DFT results

Formula & Space group & Case & Method & Remark & Result & observed \\
\hline
K$_{3}$CuS$_{2}$ & I4$_{1}$/amd & - & PET-MAD-S 1.6 (machine-learned potential) & - & formation energy from the elements -1.10 eV per atom & - \\
Ag$_{2}$Al$_{2}$S$_{3}$Te & C2 & uniaxial strain ∥ [001]: +1.6% & MS-PBEl & doubtful & hole effective mass (harmonic mean over directions) 1.310 m_0 & - \\
Hf$_{2}$ZrTiN$_{4}$ & C2/m & (100) in-plane biaxial strain of +1.5% & PET-MAD-S 1.6 (machine-learned potential) & - & strain energy per atom 5.689 meV atom⁻¹; average of the two in-plane principal stresses (tension taken as positive) 5.361 GPa & - \\
rock-salt VN & Fm-3m & - & PBEsol & - & average volume per atom 8.4 A^3/atom & volume 8.82 Å³/atom (293 K, diffraction) \\